First-principles data

[GFN1-xTB (tight binding)] In3BP3As [Cm]: mean atomic volume = 22.6 Å3/atom
[DFT (LDA)] SnGeSe₄ [Cmmm]: mean atomic volume = 24.8 Å3/atom
[PET-OMAD-S (machine-learned potential)] ZrTiAu [Imma]: mean atomic volume = 18.3 Å3/atom
[DFT-r2SCAN] CuCo₃Pt₂ [P2/m]: mean atomic volume = 12.8 Å3/atom
[DFT-PBEsol] ScZr₃ [P6̄m2]: mean atomic volume = 22.6 Å3/atom
[DFT-HSE06] Cd4S3Te [Cm]: mean atomic volume = 27.7 Å3/atom
[PET-OMAD-S (machine-learned potential)] Ru2AlSn [P4/mmm]: mean atomic volume = 14.7 Å3/atom
[DFT-r2SCAN] NiAs-type PtSn [P63/mmc], +1.5% biaxial strain in the (0001) plane: mean atomic volume = 20.7 Å3/atom; vs experiment: unstrained PtSn (P63/mmc): volume 19.91 Å³/atom (diffraction)
[DFT-r2SCAN] La₃YBi₄ [Cmmm]: mean atomic volume = 35.6 Å3/atom
[r²SCAN+D3(BJ)-ATM] BaLiBSe₃ [C2/m], at 6 GPa: mean atomic volume = 21.5 Å3/atom
[SG4] KNa₂Au₃SbAs [R3m]: mean atomic volume = 24.5 Å3/atom
[DFT-HSE06] TiSe2 [P21/c]: mean atomic volume = 20.7 Å3/atom; vs experiment: TiSe2 (P-3m1): volume 21.80 Å³/atom (diffraction)
[SevenNet-l3i5 (machine-learned potential)] La6BiAsO12 [R-3]: mean atomic volume = 17.5 Å3/atom
[PET-MAD-S 1.6 (machine-learned potential)] ScIn₅N₆ [P3m1]: mean atomic volume = 15.4 Å3/atom
[WC] CuIn [P6₃/mmc]: mean atomic volume = 18.6 Å3/atom
[DFT-r2SCAN] Mg₃ZrIr₄ [P4/mmm]: mean atomic volume = 15.5 Å3/atom
[MACE-MPA-0 (machine-learned potential)] Cd₃Al₃Sb₃SO₂ [Cm]: mean atomic volume = 24.3 Å3/atom
[BLYP] Mg₄PdCu [I422]: mean atomic volume = 19.0 Å3/atom
[DFT-HSE06] RbTaF3 [Pm-3m], -0.75% biaxial strain in the (001) plane: mean atomic volume = 16.0 Å3/atom
[rVV10] CoPtSe₄ [P2/m], -3% uniaxial strain along [010]: mean atomic volume = 20.0 Å3/atom
[r²SCAN+SOC] Ca₂LaTaO₆ [R3̄], at 10 GPa: mean atomic volume = 13.5 Å3/atom
[SCAN] AlB2-type ZrB₂ [P6/mmm]: mean atomic volume = 10.2 Å3/atom; vs experiment: volume 10.18 Å³/atom (diffraction)
[GFN1-xTB (tight binding)] GeSi2 [P-3m1], at 1 GPa: mean atomic volume = 22.5 Å3/atom
[r²SCAN+rVV10] Zr₂HfNbSe₈ [C2/m]: mean atomic volume = 24.5 Å3/atom